Calculated properties

r2SCAN, for the best-conducting or the mean polarisation gives tetragonal potassium rhodium germanide K₃RhGe [P4/nmm, No. 129] an energy of the lowest plasmon for the best-conducting or the mean polarisation of 4.86 eV.
an independent-particle absorption spectrum (r2SCAN, shifted to HSE06's gap) gives LiGe2N3 [Cmc21] (gap: HSE06, wavelength: 589, thickness: 500) a calculated height of the onset of absorption above the band gap of 0.70 eV, a refractive index at 589 nm of 2.23 and a birefringence at 589 nm of 0.052.
r2SCAN+rVV10 with independent particles and G0W0's gap, where absorption reaches 1 per μm predicts that MgTeCl6 [R3] (remark: by direct transitions alone, 0.06 eV above the indirect gap) has a photon energy at which absorption reaches 1 per μm of 5.02 eV.
DFT (r2SCAN) gives tetragonal beryllium palladium sulfide Be₂PdS₃ [P4̄m2, No. 115] a net magnetic moment of 0.00 μB per atom.
DFT (PBEsol) predicts that CaTiO3 [R3c] has a calculated least direct gap of 2.95 eV. In experiments on CaTiO3 (orthorhombic perovskite, Pnma), the smallest direct gap is 3.5 eV (Gamma-Gamma, approximate).
DFT (r2SCAN) predicts that B2 ScZn [Pm-3m] has a formation energy of -0.41 eV per atom. When it is measured, the formation enthalpy is -83 kJ/mol (298 K, high-temperature direct synthesis calorimetry).
DFT (r2SCAN) predicts that monoclinic rubidium sodium titanium oxide RbNaTiO₃ [C2/c, No. 15] has a net magnetic moment of 0.00 μB per atom.
linear response in PBEsol gives hexagonal Zr-Ir-Pb compound Zr₆IrPb₂ [P6̄2m, No. 189] an electron-phonon coupling λ of 0.77.
r2SCAN, of the electrons alone, at long wavelengths gives orthorhombic SrCs₂GeO₄ [Pmn2₁, No. 31] a refractive index of 1.703 and a birefringence of 0.012.
DFT (r2SCAN) predicts that Ac2Hf3O9 [Imm2] has a formation energy of -3.74 eV per atom.
DFT (r2SCAN) predicts that AgNbSe2 [P63/mmc] has a calculated least direct gap of 0.56 eV.
DFT (r2SCAN) predicts that orthorhombic tantalum platinum selenide Ta₂Pt₃Se₈ [Pbam, No. 55] has a density of 8.64 g/cm³, an energy above competing phases of -52 meV/atom and a cohesive energy of 4.83 eV/atom.
PBEsol with the coupling to phonons gives rhombohedral Sc-Tc-Ru compound Sc₂Tc₃Ru [R3̄m, No. 166] a Sommerfeld coefficient γ of 23.83 mJ/(mol K²).
DFT (r2SCAN) gives double perovskite MgLa₂GeO₆ (temperature: 300, grain: 20) a lattice thermal conductivity in its best direction at 300 K by the Boltzmann equation in r2SCAN of 3.64 W/(m K), a mean lattice thermal conductivity with one isotope of each element at 300 K by the Boltzmann equation in r2SCAN of 3.05 W/(m K), a share of the heat-carrying phonons' scattering that is by four-phonon collisions at 300 K by the Boltzmann equation in r2SCAN of 16 % and a free path beyond which half of the heat is carried at 300 K by the Boltzmann equation in r2SCAN of 5.6 nm.
DFT (r2SCAN) gives cubic Ho₂Ge₂O₇ an electronic permittivity of 4.07, a lowest optical vibration at Γ of 58 cm⁻¹, a highest vibration at Γ, with the longitudinal shift of 764 cm⁻¹ and a mean frequency of the polar vibrations of 193 cm⁻¹.
DFT (r2SCAN) gives monoclinic W₂O₉B₂ [Pc, No. 7] a volume of 14.7 Å³ per atom.